DFT results

| Formula | Space group | Theory | Cell volume per atom [A^3/atom] | lab value |
|---|---|---|---|---|
| monoclinic germanium arsenide | - | r2SCAN+rVV10 | 23.6 | - |
| perovskite HoVO₃ | - | r2SCAN+U+rVV10 | 11.0 | volume = 11.35 Å³/atom (diffraction) |
| Cs2MnF5 | P4/mmm | r2SCAN+U | 21.7 | - |
| monoclinic ZrNb₂Te₆ | C2/m | r2SCAN+rVV10 | 28.1 | - |
| monoclinic SrAlSiN₃ | P2₁ | HSE06 hybrid DFT | 12.2 | - |
| Sc4SiTe3 | P63/mmc | r2SCAN meta-GGA | 24.4 | - |
| monoclinic bismuth magnesium titanate | Pc | r2SCAN+rVV10 | 12.2 | - |
| tetragonal Pt₅PbSi | P4/mmm | DFT (PBEsol) | 16.2 | - |